{"compound": "TlAg3Te2", "space_group": "Pm", "method": "PBE", "formation energy [eV/atom]": -0.10}
{"compound": "rhombohedral Ca2Co11Ni6", "space_group": "R-3m, rhombohedral", "method": "r2SCAN", "density [g/cm³]": 7.51, "energy above competing phases [meV/atom]": 78, "cohesive energy [eV/atom]": 4.40, "states at Fermi level [per eV per atom]": 0.84}
{"compound": "monoclinic CuGaSe3Zn", "space_group": "Cc, monoclinic", "method": "r2SCAN", "net magnetic moment [μB/atom]": 0.00}
{"compound": "SrLuO(PO4)", "space_group": "C2/c", "method": "r²SCAN+rVV10", "calculated band gap [eV]": 3.84}
{"compound": "CrBO3", "space_group": "R-3c", "method": "r²SCAN+rVV10", "density [g/cm³]": 4.29, "energy above competing phases [meV/atom]": -40, "cohesive energy [eV/atom]": 6.29}
{"compound": "rhombohedral IrNaTe2", "space_group": "R-3m, rhombohedral", "method": "r2SCAN", "calculated band gap [eV]": 0.91}
{"compound": "orthorhombic FeLu3O6", "space_group": "Amm2, orthorhombic", "method": "HSE06", "calculated least direct gap [eV]": 3.77}
{"compound": "ScMgAg", "space_group": "I4mm", "method": "r2SCAN", "shear modulus [GPa]": 32, "Young's modulus [GPa]": 82}
{"compound": "tetragonal AuSe2Tl", "space_group": "P4/mbm, tetragonal", "method": "r2SCAN", "formation energy [eV/atom]": -0.28}
{"compound": "monoclinic MgSe3Si", "space_group": "C2/m, monoclinic", "method": "r²SCAN+rVV10", "net magnetic moment [μB/atom]": 0.00}
{"compound": "rhombohedral CGaHfNb", "space_group": "R-3m, rhombohedral", "method": "r2SCAN", "density [g/cm³]": 9.63, "cohesive energy [eV/atom]": 6.48, "states at Fermi level [per eV per atom]": 0.401}
{"compound": "rhombohedral Ba4BrISb2", "space_group": "R-3m, rhombohedral", "method": "r²SCAN+rVV10", "density [g/cm³]": 4.79, "energy above competing phases [meV/atom]": 9, "cohesive energy [eV/atom]": 3.91}
{"compound": "orthorhombic CuKTe3Zr", "space_group": "Cmcm, orthorhombic", "method": "PBE", "formation energy [eV/atom]": -0.80}
{"compound": "KNa3WO5", "space_group": "C2/m", "method": "PBE", "volume [Å³/atom]": 15.3, "experiment": "volume 15.13 Å³/atom (diffraction)"}
{"compound": "monoclinic LaO3Y", "space_group": "Cm, monoclinic", "method": "r2SCAN", "volume [Å³/atom]": 15.4}
{"compound": "LiThRhPb", "space_group": "F-43m", "method": "HSE06", "calculated least direct gap [eV]": 1.41}
{"compound": "monoclinic CCsO4Pb", "space_group": "Pm, monoclinic", "method": "r2SCAN", "net magnetic moment [μB/atom]": 0.00}
{"compound": "rhombohedral FKO4Ru", "space_group": "R3, rhombohedral", "method": "r²SCAN+rVV10", "net magnetic moment [μB/atom]": 0.00}
{"compound": "tetragonal AcGeMn", "space_group": "I4_1md, tetragonal", "method": "r2SCAN", "density [g/cm³]": 7.55, "energy above competing phases [meV/atom]": 8, "cohesive energy [eV/atom]": 4.15}
{"compound": "tetragonal Br2O2Sr2Zn", "space_group": "I4/mmm, tetragonal", "method": "r²SCAN+rVV10", "volume [Å³/atom]": 19.5}
{"compound": "orthorhombic Cr3Ge3HfTi2", "space_group": "Pnma, orthorhombic", "method": "r2SCAN", "formation energy [eV/atom]": -0.46}
{"compound": "cubic CuOsZr2", "space_group": "Fm-3m, cubic", "method": "r2SCAN", "calculated band gap [eV]": 0.00}
{"compound": "rhombohedral Al3AsO6", "space_group": "R3, rhombohedral", "method": "r²SCAN+rVV10", "shear modulus [GPa]": 49, "Young's modulus [GPa]": 122}
{"compound": "tetragonal GeS2", "space_group": "P4_2/nmc, tetragonal", "method": "r²SCAN+rVV10", "volume [Å³/atom]": 22.2, "experiment": "GeS2 (I-42d): volume 22.88 Å³/atom (diffraction)"}
{"compound": "monoclinic CuLuS2", "space_group": "P2_1/c, monoclinic", "method": "PBE", "formation energy [eV/atom]": -1.30}
{"compound": "orthorhombic Ca2GaNi2Si3", "space_group": "Amm2, orthorhombic", "method": "r2SCAN", "net magnetic moment [μB/atom]": 0.00}
{"compound": "tetragonal Ca5CdCu2", "space_group": "I4/mcm, tetragonal", "method": "PBE", "density [g/cm³]": 3.15, "energy above competing phases [meV/atom]": -16, "cohesive energy [eV/atom]": 2.36, "states at Fermi level [per eV per atom]": 0.67}
{"compound": "orthorhombic PtScTi", "space_group": "Pnma, orthorhombic", "method": "r2SCAN", "net magnetic moment [μB/atom]": 0.00}
{"compound": "rhombohedral Bi2FeKO6", "space_group": "R3, rhombohedral", "method": "HSE06", "calculated least direct gap [eV]": 2.15, "density [g/cm³]": 7.51}
{"compound": "tetragonal CrCu2Ni4Sb", "space_group": "I4/mmm, tetragonal", "method": "PBE", "volume [Å³/atom]": 12.7}
{"compound": "tetragonal InLu2Ni2", "space_group": "P4/mbm, tetragonal", "method": "r2SCAN", "volume [Å³/atom]": 18.6}
{"compound": "orthorhombic BPdRh2Sc", "space_group": "Pmma, orthorhombic", "method": "r2SCAN", "volume [Å³/atom]": 14.0}